First-principles data

## tetragonal NaAg2CuI4 in P-42m
PBE results
mean atomic volume: 36.0 Å^3/atom

## monoclinic K2Na2H4Se3S in Cm
PET-OMat-S+D3(BJ) (machine-learned potential) results
arithmetic mean of the Voigt and Reuss shear moduli: 5.92 GPa
Young's modulus (Voigt–Reuss–Hill average): 15.73 GPa
highest Gamma-point phonon wavenumber of the calculated cell: 2560 cm^-1
enthalpy of mixing ΔH_mix from the Pm end members KNaH2S2 and KNaH2Se2: 3.220 meV/atom
VRH Poisson's ratio: 0.329
polycrystalline longitudinal sound velocity: 3.006 km/s

## alpha-SnSe in Pnma, free-standing 2D crystal, layer count 3
LDA results
conduction band minimum below the vacuum level: 3.86 eV
experimental value: SnSe (orthorhombic (GeS-type, Pnma)): electron affinity = 4.03 eV ((100) face, photoemission plus optical absorption)

## monoclinic K2MgMnF6 in C2/m
PBE results
shortest interatomic contact: 2.003 Å

## orthorhombic Ca2SnO4 in Pbam
PET-MAD-S 1.6 (machine-learned potential) results
mean atomic volume: 13.0 Å^3/atom
experimental value: volume = 13.02 Å³/atom (diffraction)

## orthorhombic CoNi2Si6(001) slab in Immm, 5.7-Å-thick slab
PBE results
mean NN distance: 2.320 Å
film thickness t from the outermost nuclear positions: 3.862 Å
shortest interatomic contact: 2.312 Å

## monoclinic Ge2SiN4(010) slab in P21/m, 7.6-Å-thick slab
PBEsol results
calculated VBM–CBM gap: 0.94 eV

## trigonal SnSi5C6 in P3m1
PBE+D3 results
calculated width of the largest electronic gap close to EF: 0.972 eV
calculated occupied-unoccupied gap: 0.972 eV